Simulation summary

When ordered InPSTe2.5Se0.5 [P1] is calculated with r²SCAN (remark: doubtful: two programs disagree under PBEsol), the unit-cell edge length c is 8.766 Å. Measurements on unstrained Al2O3 (phase not stated) find a density of 3.97 g/cm³ (fibre). We ran HSE06 on Al2O3 [R3m] (+2.4% biaxial strain in the (10-10) plane) and found that its unit-cell edge length c is 17.73 Å, its crystal density is 3.656 g/cm³, its average nearest-neighbor distance is 1.857 Å, its smallest first-neighbour distance of oxygen is 1.736 Å, its maximum distance from O to its first-shell neighbors is 2.027 Å and its strain perpendicular to the (10-10) plane is -1.922 %. Experiment gives unstrained ZnGeAs2 (I-42d) a density of 5.26 g/cm³ (298 K, pycnometry). Experiment gives unstrained ZnGeAs2 (chalcopyrite, I-42d) a = 5.672, c = 11.153 Å (298 K). We ran HSE06 on chalcopyrite ZnGeAs2 [I-42d] (-2% uniaxial strain along [100]) and found that its unit-cell edge length c is 11.29 Å, its crystal density is 5.285 g/cm³, its average nearest-neighbor distance is 2.443 Å, its smallest first-neighbour distance of zinc is 2.460 Å, its maximum distance from Zn to its first-shell neighbors is 2.461 Å and its strain averaged over the two transverse directions is 0.636 %. When ordered BeS0.5Se0.5 [I-42d] (-0.8% [100] uniaxial strain) is calculated with r²SCAN, the unit-cell edge length c is 10.06 Å, the crystal density is 3.403 g/cm³, the average nearest-neighbor distance is 2.146 Å, the smallest first-neighbour distance of beryllium is 2.119 Å, the maximum distance from Be to its first-shell neighbors is 2.225 Å and the strain averaged over the two transverse directions is 0.230 %. In the lab, unstrained LiNbO3 (R-3) shows a = 5.212, c = 14.356 Å (powder, Powder X-ray Rietveld refinement). In the lab, unstrained LiNbO3 (trigonal 3m, R3c) shows a density of 4.64 g/cm³ (single crystal). We ran HSE06 on ilmenite-type lithium metaniobate ((11-20)-plane biaxial strain: -1%) and found that its unit-cell edge length c is 14.15 Å, its crystal density is 4.468 g/cm³, its average nearest-neighbor distance is 1.922 Å, its smallest first-neighbour distance of oxygen is 1.871 Å, its maximum distance from O to its first-shell neighbors is 2.275 Å and its strain perpendicular to the (11-20) plane is 0.600 %. When Ni2CuSn [I4/mmm] is calculated with r²SCAN (remark: doubtful: two programs disagree under PBEsol), the unit-cell edge length c is 6.868 Å. Experiment gives unstrained Bi2O2Se (I4/mmm) a = 3.891, c = 12.213 Å (diffraction). We ran r²SCAN on bismuth oxyselenide [I4/mmm] (+1% [100] uniaxial strain) and found that its unit-cell edge length c is 12.26 Å, its crystal density is 9.399 g/cm³, its average nearest-neighbor distance is 2.511 Å, its smallest first-neighbour distance of oxygen is 2.314 Å, its maximum distance from O to its first-shell neighbors is 2.327 Å and its strain averaged over the two transverse directions is -0.295 %. Experiment gives unstrained ZrB2 (AlB2 type, P6/mmm) a density of 6.17 g/cm³. Experiment gives unstrained ZrB2 (P6/mmm) a = 3.17, c = 3.532 Å (polycrystal, X-ray diffraction). We ran r²SCAN on AlB2-type ZrB2 [P6/mmm] (+0.5% biaxial strain in the (10-10) plane) and found that its unit-cell edge length c is 3.570 Å, its crystal density is 6.022 g/cm³, its average nearest-neighbor distance is 2.067 Å, its smallest first-neighbour distance of zirconium is 2.554 Å, its maximum distance from Zr to its first-shell neighbors is 2.559 Å and its strain perpendicular to the (10-10) plane is -0.143 %. We ran r²SCAN on Ru3Zn [P-6m2] (+2% biaxial strain in the (10-10) plane) and found that its unit-cell edge length c is 8.687 Å, its crystal density is 10.95 g/cm³, its average nearest-neighbor distance is 2.631 Å, its smallest first-neighbour distance of zinc is 2.705 Å, its maximum distance from Zn to its first-shell neighbors is 2.768 Å and its strain perpendicular to the (10-10) plane is -1.127 %. When ordered Ga0.5Al0.5N [P4/mmm] (+1.5% [100] uniaxial strain) is calculated with r²SCAN, the unit-cell edge length c is 4.109 Å, the crystal density is 5.796 g/cm³, the average nearest-neighbor distance is 2.054 Å, the smallest first-neighbour distance of gallium is 2.054 Å, the maximum distance from Ga to its first-shell neighbors is 2.085 Å and the strain averaged over the two transverse directions is -0.270 %. As measured, unstrained CaMoO4 (powellite, I41/a) has a = 5.225, c = 11.432 Å (synthetic, annealed at 1000 C). As measured, unstrained CaMoO4 (tetragonal, I41/a) has a density of 4.35 g/cm³ (298 K). When powellite (calcium molybdenum oxide) ((110)-plane biaxial strain: +0.5%) is calculated with HSE06, the unit-cell edge length c is 11.52 Å, the crystal density is 4.194 g/cm³, the average nearest-neighbor distance is 1.880 Å, the smallest first-neighbour distance of oxygen is 1.762 Å, the maximum distance from O to its first-shell neighbors is 1.763 Å and the strain perpendicular to the (110) plane is -0.350 %. When Cu3WTi4 [P4/mmm] is calculated with PBEsol (remark: doubtful), the unit-cell edge length c is 11.95 Å. When unstrained BiVO4 (dreyerite, I41/amd) is measured, the density is 6.25 g/cm³ (X-ray). When unstrained BiVO4 (dreyerite, zircon type, I41/amd) is measured, a = 7.303, c = 6.458 Å. We ran HSE06 on tetragonal zircon BiVO4 [I41/amd] (+1.6% uniaxial strain along [100]) and found that its unit-cell edge length c is 6.384 Å, its crystal density is 6.218 g/cm³, its average nearest-neighbor distance is 1.816 Å, its smallest first-neighbour distance of vanadium is 1.701 Å, its maximum distance from V to its first-shell neighbors is 1.704 Å and its strain averaged over the two transverse directions is -0.285 %. We ran r2SCAN+D3(BJ) on Li2TeSeO6F2 [Cm] (remark: doubtful: two programs disagree under rVV10) and found that its unit-cell edge length c is 4.621 Å. We ran r²SCAN on CuNi2Si [I4/mmm] (remark: doubtful: two programs disagree under PBEsol) and found that its unit-cell edge length c is 6.496 Å. When unstrained Au (P63/mmc) is measured, a = 2.9, c = 4.88 Å (diffraction). We ran r²SCAN on hcp gold [P6_3/mmc] (-0.5% [11-20] uniaxial strain) (remark: doubtful: the k-mesh, or the interpolation on it, may be too coarse) and found that its unit-cell edge length c is 4.879 Å and its strain averaged over the two transverse directions is 0.178 %.